Calculated properties

Calculations on hexagonal AlZr$_6$SiC$_4$ (space group P-6m2) with MACE-MPA-0 (machine-learned potential) yield a volume of 15.6 Å3/atom.

In the lab, unstrained Cs6OCl4 (R-3c) shows a volume of 38.18 Å³/atom (diffraction). Calculations on rhombohedral Cs$_6$OCl$_4$ (space group R-3c) (+0.8% uniaxial strain along [11-20]) with PET-OMAD-S (machine-learned potential) yield a volume of 37.4 Å3/atom.

Calculations on Ti2CoCu (space group P4mm) with AM05 yield a volume of 13.3 Å3/atom.

With PET-OMat-S (machine-learned potential), we obtain for Sn2WTeS8 (space group Pmm2) (remark: doubtful: the cells may differ in a second way, such as a distortion that only some of them made, so their differences needn't come from the stated change) a volume of 24.6 Å3/atom.

Calculations on orthorhombic ZnMnCdS$_3$ (space group Imm2) with LDA (remark: not the ground state) yield a volume of 21.1 Å3/atom.

Calculations on orthorhombic Co$_3$Fe$_4$Mn (space group Cmm2) (-1.5% biaxial strain in the (001) plane) with MACE-MPA-0 (machine-learned potential) yield a volume of 11.3 Å3/atom.

As measured, unstrained CdO (Fm-3m) has a volume of 12.95 Å³/atom (diffraction). Calculations on wurtzite CdO (space group P63mc) (+3% biaxial strain in the (11-20) plane) with PBEsol yield a volume of 16.6 Å3/atom.

When ZnSe (F-43m) is measured, the volume is 22.55 Å³/atom (diffraction). Calculations on rhombohedral zinc selenide (space group R3m) with PBEsol yield a volume of 22.3 Å3/atom.

With r2SCAN, we obtain for cubic ordered Sn$_{0.125}$Si$_{0.375}$Ge$_{0.5}$ (space group P-43m) a volume of 23.1 Å3/atom.

Experiment gives Mg3Sb2 (P-3m1) a volume of 26.18 Å³/atom (diffraction). With PBEsol+SOC, we obtain for α-magnesium antimonide a volume of 25.8 Å3/atom.

Calculations on cubic CeTl$_3$F$_6$ (space group Fm-3m) (at 1 GPa) with SevenNet-l3i5 (machine-learned potential) yield a volume of 23.0 Å3/atom.

In experiments on FeRh (Pm-3m), the volume is 13.41 Å³/atom (diffraction). With PBE, we obtain for B2 iron rhodium (space group Pm-3m) a volume of 13.7 Å3/atom.